DFT results

HSE06 predicts that a (001)-oriented surface of tetragonal Br$_{2}$CdCl$_{2}$Rb$_{2}$ (I4/mmm) (8.4 Å thick film) has a calculated lowest direct bandgap of 4.545 eV.
LDA gives a (010)-oriented surface of monoclinic CuInMgTe$_{3}$ (Cm) (4.4 Å thick film) a calculated lowest direct bandgap of 1.363 eV.
TM predicts that cristobalite-type germania (P4$_{1}$2$_{1}$2) has a calculated lowest direct bandgap of 3.726 eV. Experiment gives GeO2 (rutile, P42/mnm) a band gap of 4.68 eV (10 K, optical absorption).
LDA gives a (11$\bar{2}$0)-oriented surface of trigonal GaHPRb (P3m1) (7.9 Å thick film) a calculated lowest direct bandgap of 1.466 eV.
AM05 gives tetragonal AlGa$_{2}$NP$_{2}$ (I$\bar{4}$m2) a calculated lowest direct bandgap of 0.656 eV.
HSE06 predicts that a (10$\bar{1}$1)-oriented surface of hexagonal quicklime (P6$_{3}$/mmc) (8.3 Å thick film) has a calculated lowest direct bandgap of 3.606 eV. When bulk CaO (phase not stated) is measured, the smallest direct gap is 6.93 eV (85 K, from exciton states).
HSE06 predicts that a (10$\bar{1}$0)-oriented surface of trigonal Al$_{2}$O$_{6}$PbZr (P$\bar{3}$m1) (11.9 Å thick film) has a calculated lowest direct bandgap of 3.126 eV.
HSEsol gives a (010)-oriented surface of orthorhombic BiCuS$_{2}$ (Fdd2) (9.7 Å thick film) (remark: doubtful: the cells may differ in a second way, such as a distortion that only some of them made, so their differences needn't come from the stated change) a calculated lowest direct bandgap of 1.947 eV. In experiments on bulk BiCuS2 (Pnma), the band gap is 1.65 eV (approximate value).
r2SCAN+D4+SOC gives trigonal Cd$_{2}$MgS$_{2}$Te (P3m1) a calculated lowest direct bandgap of 0.366 eV.
vdW-DF3-opt1 predicts that a (010) film of MgHgS2 (about 9 Å thick (on the ordered crystal's own axes), with Pb for the outermost Hg) has a calculated lowest direct bandgap of 1.510 eV.
PBEsol predicts that a (110) film of Bi3SbS6 (about 8 Å thick (on the ordered crystal's own axes), with Se for the outermost S) has a calculated lowest direct bandgap of 0.706 eV.
r2SCAN predicts that tetragonal Al$_{2}$InP$_{2}$Sb (I$\bar{4}$m2) has a calculated lowest direct bandgap of 1.312 eV.